α-SnSe / r2SCAN+rVV10 / volume: 27.2 Å³ per atom [measured: SnSe (Fm-3m): volume 27.27 Å³/atom (diffraction)]